First-principles data

Formula; Symmetry; System; Functional; Remark; Result; experimental value
tetragonal NaLiMg2As2; P4/nmm; -; r2SCAN+rVV10; -; magnetic moment 0.00 μB/atom; -
cubic Sr3Tl13; Im-3m; wavelength: 532, thickness: 10; PBEsol, from the optical spectrum; -; plasma energy of the free electrons 4.63 eV; -
LiNbO3-type zinc metastannate; -; -; a calculation of effective masses (r2SCAN on HSE06's structure, without spin-orbit coupling); -; "hole mass in the lightest direction 2.76 mₑ; hole mass in the heaviest direction 6.20 mₑ; holes' distance to the next band at their edge 0.00 eV; electrons' least distance to the next band, among the states near their edge 4.44 eV; holes' least distance to the next band, among the states near their edge 0.00 eV; distance from the electrons' edge to the other spin's 0.00 eV"; -
Ni2AsPo2; P63/mmc; -; r2SCAN+rVV10; -; "density 9.51 g/cm³; cohesive energy 3.71 eV/atom; states at Fermi level 0.57 per eV per atom"; -
cubic TmMgZn2; Fm-3m; -; r2SCAN; 4f moments left out; magnetic moment 0.00 μB/atom; -
Sn2OBr2; C2/m; -; r2SCAN+rVV10; -; magnetic moment 0.00 μB/atom; -
tetragonal indium oxybromide (InOBr); P4/nmm; -; vdW-DF3-opt2; -; magnetic moment 0.00 μB/atom; -
trigonal Hf2BiH2; P-3m1; -; rev-vdW-DF2; -; volume 14.8 Å³/atom; -
cubic Ba2RhTaO6; Fm-3m; temperature: 300; Boltzmann equation in PET-MAD (on a structure that the potential relaxed and DFT didn't); -; free path beyond which half of the heat is carried at 300 K by the Boltzmann equation in a learned potential 19.8 nm; -
orthorhombic RuOsBeO; Pmc2_1; -; r2SCAN; -; magnetic moment 0.00 μB/atom; -
monoclinic Ca3Mg2P8; C2/m; -; r2SCAN+rVV10; without LO-TO splitting; highest zone-center phonon 478 cm-1; -
anti-Ruddlesden-Popper Sr4Sb2O; -; -; G0W0@r2SCAN (with r2SCAN's spin-orbit coupling added); -; "calculated least direct gap by G0W0 with spin-orbit coupling 2.06 eV; calculated excess of the least direct gap over the band gap by G0W0 with spin-orbit coupling 0.15 eV"; -
tetragonal SiP4S4; P-4; -; optB86b-vdW; -; volume 21.9 Å³/atom; -
D022 titanium trialuminide; I4/mmm; -; PBEsol, Reuss's bound at 300 K; -; Reuss bulk modulus at 300 K by PBEsol 107 GPa; bulk modulus = 105.6 GPa (tI8, polycrystal, average of single-crystal constants)
orthorhombic strontium niobium oxynitride (SrNbO2N); Ima2; -; HSE06; -; "calculated least direct gap 1.38 eV; density 5.77 g/cm³; energy above competing phases 17 meV/atom"; SrNbO2N (perovskite, I4/mcm): band gap = 1.8 eV (powder, UV-vis diffuse reflectance spectroscopy)
cubic germanium diphosphide (GeP2); Pa-3; -; r2SCAN; -; magnetic moment 0.00 μB/atom; -
GaSi3P; Cc; -; r2SCAN; -; formation energy -0.11 eV/atom; -
monoclinic K5BiMoO4; P2_1; -; r2SCAN; without LO-TO splitting; highest zone-center phonon 920 cm-1; -
orthorhombic Na2CuP; Cmcm; -; r2SCAN; -; "density 3.02 g/cm³; energy above competing phases -41 meV/atom"; -
rhombohedral Ca7SCl12; R-3; temperature: 300; Boltzmann equation in PET-MAD, on a structure that the potential relaxed and DFT didn't; -; "mean lattice thermal conductivity at 300 K by the Boltzmann equation in a learned potential 1.37 W/(m K); lattice thermal conductivity in its best direction at 300 K by the Boltzmann equation in a learned potential 1.73 W/(m K); lattice thermal conductivity in its worst direction at 300 K by the Boltzmann equation in a learned potential 1.20 W/(m K); ratio of the best direction's lattice thermal conductivity to the worst's at 300 K by the Boltzmann equation in a learned potential 1.44; mean lattice thermal conductivity with one isotope of each element at 300 K by the Boltzmann equation in a learned potential 1.39 W/(m K); mean width of the phonons, as a share of their frequency, at 300 K by the Boltzmann equation in a learned potential 2.8 %"; -
orthorhombic GeNCl; Pmmn; -; r2SCAN+D4; -; volume 16.0 Å³/atom; -
monoclinic LiSeH; Cc; -; r2SCAN+rVV10; -; "density 2.70 g/cm³; energy above competing phases -14 meV/atom; cohesive energy 2.95 eV/atom"; -
tetragonal Tl2BeSiTe4; I-42m; -; r2SCAN+rVV10; without LO-TO splitting; highest zone-center phonon 432 cm-1; -
orthorhombic TlPSe2S; Immm; -; r2SCAN+rVV10; without LO-TO splitting; highest zone-center phonon 514 cm-1; -
cubic Sc3AlB; Pm-3m; -; PBEsol with the coupling to phonons; -; Sommerfeld coefficient γ 25.68 mJ/(mol K²); -
Na3Pd4P; P4/mmm; -; r2SCAN; -; "density 4.66 g/cm³; cohesive energy 3.05 eV/atom; states at Fermi level 0.309 per eV per atom"; -
orthorhombic BeSnF4; Pmn2_1; -; r2SCAN; -; formation energy -2.94 eV/atom; -
tetragonal LiMnS2; I4_1/amd; -; r2SCAN, from the Fermi surface; -; mean plasma frequency 3.55 eV; -
tetragonal KSrBiIBr; P4/nmm; -; r2SCAN+rVV10; -; "density 5.02 g/cm³; energy above competing phases 47 meV/atom; cohesive energy 3.24 eV/atom; states at Fermi level 0.11 per eV per atom"; -
orthorhombic Ca2Pd2Cd; Immm; -; PBEsol; -; resistivity at 300 K 7.7 μΩ cm; -
orthorhombic BaPbSnBi; Pmmm; -; r2SCAN+rVV10; -; formation energy -0.49 eV/atom; -
tetragonal CsAgBrCl; P4/nmm; -; r2SCAN+rVV10; -; volume 33.1 Å³/atom; -